Computed values

DyHfN2I (P3m1, no. 156) | hybrid DFT (HSE06) (remark: 4f levels left out) | calculated E_g^dir: 3.09 eV
Ba2Hg(BO3)2 (C2/m, no. 12) | r2SCAN0 | calculated E_g^dir: 4.69 eV | mass density: 6.45 g/cm³ | E_compound − E_competing phases: 36 meV atom⁻¹
MgSn2O5 (magnesium tin oxide) (Cc, no. 9) | hybrid DFT (HSE06) | calculated E_g^dir: 3.90 eV | mass density: 5.99 g/cm³ | E_compound − E_competing phases: 39 meV atom⁻¹
LaSiO2N (P4/mmm, no. 123) | hybrid DFT (HSE06) | calculated E_g^dir: 2.99 eV | calculated E_g (with SOC): 2.64 eV | mass density: 6.90 g/cm³ | E_compound − E_competing phases: 337 meV atom⁻¹
(BF3)(SOClF)(CF4)2 (P1, no. 1) | hybrid DFT (HSE06) | calculated E_g^dir: 6.06 eV
KTiTaO5 (potassium titanium tantalum oxide) (Pnma, no. 62) | hybrid DFT (HSE06) | calculated E_g^dir: 4.83 eV
CaGa2N2 (calcium gallium nitride) (P6_3/mmc, no. 194) | hybrid DFT (HSE06) | calculated E_g^dir: 2.42 eV | calculated E_g (with SOC): 2.42 eV
ZrSnSi2Se6 (R3, no. 146) | hybrid DFT (HSE06) | calculated E_g^dir: 1.88 eV
Li2Sr2Ca2Ge2Te4Se3 (P1, no. 1) | r2SCAN+rVV10 | calculated E_g^dir: 1.42 eV
YScTe2Se2 (P-1) | hybrid DFT (HSE06) | calculated E_g^dir: 0.98 eV
pyrite-type ruthenium disulfide | hybrid DFT (HSE06) | calculated E_g^dir: 2.12 eV; vs observed: smallest direct gap = 1.85 eV
MgNiMnF6 (magnesium nickel manganese fluoride) (Pmn2_1, no. 31) | r2SCAN+U | calculated E_g^dir: 3.55 eV
Cu2CdSiTeSe3 (Cm, no. 8) | hybrid DFT (HSE06) | calculated E_g^dir: 1.40 eV | mass density: 5.46 g/cm³ | E_compound − E_competing phases: 13 meV atom⁻¹
Cs2HgSnSe2S2 (C2/c) | hybrid DFT (HSE06) | calculated E_g^dir: 1.77 eV
Ag2Bi4O6(CO3) (Fmm2, no. 42) | hybrid DFT (HSE06) | calculated E_g^dir: 2.21 eV
KCdInSe3 (potassium cadmium indium selenide) (Cc, no. 9) | hybrid DFT (HSE06) | calculated E_g^dir: 2.29 eV
ordered Hg0.5Zn0.5Se (P3_221, no. 154) | HSE06+D3 | calculated E_g^dir: 1.72 eV | calculated E_g (with SOC): 1.58 eV | mass density: 7.81 g/cm³ | E_compound − E_competing phases: 85 meV atom⁻¹
BaInP (barium indium phosphide) (Pnma, no. 62) | hybrid DFT (HSE06) | calculated E_g^dir: 0.70 eV
Mg3HfTaN5 (magnesium hafnium tantalum nitride) (P-1, no. 2) | HSEsol | calculated E_g^dir: 2.28 eV | mass density: 7.98 g/cm³ | E_compound − E_competing phases: 16 meV atom⁻¹
rutile hafnium oxide | r2SCANh | calculated E_g^dir: 5.45 eV | mass density: 9.31 g/cm³ | E_compound − E_competing phases: 41 meV atom⁻¹; vs observed: HfO2 (monoclinic, P21/c): smallest direct gap = 5.61 eV (powder, 300 K, diffuse reflectance); HfO2 (phase not stated): density = 10.2 g/cm³
Bi3RuO7 (bismuth ruthenium oxide) (P-1, no. 2) | hybrid DFT (HSE06) | calculated E_g^dir: 1.43 eV | mass density: 8.73 g/cm³ | E_compound − E_competing phases: -11 meV atom⁻¹
AgScO2 (silver scandium oxide) (P6_3/mmc, no. 194) | hybrid DFT (HSE06) | calculated E_g^dir: 4.24 eV | mass density: 5.54 g/cm³ | E_compound − E_competing phases: -28 meV atom⁻¹
LiTiNbO5 (lithium titanium niobium oxide) (I4/m, no. 87) | hybrid DFT (HSE06) | calculated E_g^dir: 3.50 eV
Ba3Dy2Zn2As2O5 (P4_2/mnm, no. 136) | hybrid DFT (HSE06) (remark: 4f levels left out) | calculated E_g^dir: 0.69 eV
HoCo3O6 (holmium cobalt oxide) (C2/m, no. 12) | hybrid DFT (HSE06) (remark: 4f levels left out) | calculated E_g^dir: 4.24 eV
Dy6ReO12 (dysprosium rhenium oxide) (R-3, no. 148) | hybrid DFT (HSE06) (remark: 4f levels left out) | calculated E_g^dir: 1.64 eV
TiSnWO6 (Pna21) | r2SCANh | calculated E_g^dir: 2.90 eV | mass density: 6.29 g/cm³ | E_compound − E_competing phases: 58 meV atom⁻¹
mercuric chloride (Cmce, no. 64) | hybrid DFT (HSE06) | calculated E_g^dir: 4.39 eV; vs observed: HgCl2 (Pnma): band gap = 4.4 eV
NiPtP4 (nickel platinum phosphide) (P2_1/c, no. 14) | hybrid DFT (HSE06) | calculated E_g^dir: 0.89 eV
Li2PbSnTe3 (lithium lead tin telluride) (R-3m, no. 166) | hybrid DFT (HSE06) | calculated E_g^dir: 0.92 eV
Ba4Zn4Sn18Ge (I-43m) | hybrid DFT (HSE06) | calculated E_g^dir: 0.52 eV
Sc3Al5O12 (scandium aluminum oxide) (Ia-3d, no. 230) | hybrid DFT (HSE06) | calculated E_g^dir: 5.90 eV | mass density: 3.87 g/cm³ | E_compound − E_competing phases: 32 meV atom⁻¹